Crystal & Symmetry & Case & observed & Functional & Volume [Å^3/atom] \\
\hline
Y$_2$MgTe$_4$ & Fd-3m & - & - & r²SCAN+rVV10 & 34.8 \\
Hf$_{18}$Ti$_9$C$_{27}$O & C2/m & no spin & - & r2SCAN & 11.7 \\
Ca2Co12Si7 & P-6 & - & - & r2SCAN & 12.4 \\
LaAg$_5$F$_8$ & I-4m2 & - & - & r2SCAN & 15.3 \\
PbNi7Ge12O32 & Cm & - & - & r²SCAN+U & 10.6 \\
PrMg3Ru & P21/m & no spin & - & r2SCAN & 23.0 \\
Hf3Cu2Ge3 & Cmcm & - & - & r²SCAN+rVV10 & 16.2 \\
Na$_2$Ti$_2$As$_2$O & I4/mmm & - & - & r2SCAN & 18.0 \\
Li$_{12}$Pa$_3$MoSe$_{16}$ & P1 & - & - & r2SCAN & 21.6 \\
YMg$_4$Pd & Cmcm & - & - & r²SCAN+rVV10 & 22.5 \\
CaNiIn$_2$ & Cmcm & - & - & PBEsol & 20.7 \\
Li$_2$CdGeO$_4$ & Pmn2$_1$ & - & volume 11.65 Å³/atom (diffraction) & r²SCAN+rVV10 & 11.5 \\